compound & symmetry & system & theory & remark & theoretical band gap [eV] & experimental value \\
\hline
ScSb$_3$SeTe$_5$ & R3m & - & HSE06+D3(BJ) & - & 0.47 & - \\
Sn$_5$SeTe$_4$ & R$\bar{3}$m & - & HSE12s & doubtful: the gap is so narrow that the bands may be crossed or inverted & 0.05 & - \\
Sc$_2$SnSiO$_7$ & Cm & - & DFT-r2SCAN & - & 4.72 & - \\
CuNiGe3O8 & Cm & -1.5% biaxial strain in the (100) plane & GW (G0W0@r2SCAN) & - & 3.68 & - \\
antifluorite dimagnesium germanide & Fm$\bar{3}$m & - & DFT-HSE06 & - & 0.52 & band gap = 0.57 eV \\
sodium hexafluorohafnate(IV) & P$\bar{3}$1m & - & DFT-HSE06 & - & 9.76 & - \\
BaZrAg & P4/nmm & - & HISS+SOC & - & 0.00 & - \\
tetrataenite (NiFe) & - & -1.5% uniaxial strain along [100] & DFT-HSE06 & - & 0.00 & - \\
Zr$_2$TiGeO$_8$ & C222 & - & r2SCAN0 & - & 5.57 & - \\
Mg$_2$ZnCdHf$_2$O$_8$ & Imm2 & - & DFT-HSE06 & - & 4.68 & - \\
KRbAg2O4 & Amm2 & at 5 GPa & r2SCAN0 & - & 3.38 & - \\
TeSeO6 & Pnn2 & - & DFT-HSE06 & - & 3.02 & - \\
HfScZnGa & I$\bar{4}$m2 & on the lattice of HfTiZnGa & DFT-PBEsol & - & 0.00 & - \\
AgHS & Aem2 & +1.5% biaxial strain in the (100) plane, other dimensions held & HSE06+D3 & - & 3.01 & - \\
GeSiO$_4$ & Cmmm & -3% biaxial strain in the (001) plane & HSEsol & - & 5.69 & - \\
B$_3$As$_2$N & Cmc2$_1$ & - & DFT-HSE06 & - & 2.48 & - \\
Rh$_3$Al$_5$ & P$\bar{6}$m2 & - & DFT-HSE06 & - & 0.00 & - \\
GaAl3P2Bi2 & R3m & - & DFT-HSE06 & - & 0.00 & - \\
Pt$_3$Pd$_3$GeSi$_2$ & P$\bar{6}$2m & - & HSE03+SOC & - & 0.00 & - \\
GaAl$_2$N$_3$ & P$\bar{3}$m1 & at 4 GPa & B3PW91 & - & 4.75 & GaAl2N3 (alloy, P63mc): band gap = 4.87 eV (film, optical transmittance and reflectance) \\
Cd$_3$Zn$_3$Se$_2$Te$_4$ & Cm & - & TASK & - & 1.57 & - \\
ZrMoW2N2 & Amm2 & - & r2SCAN+SOC & - & 0.00 & - \\
Ni4N & Pm-3m & - & SCAN & - & 0.00 & - \\
TiRhNiCu & Pmmm & - & DFT-r2SCAN & - & 0.00 & - \\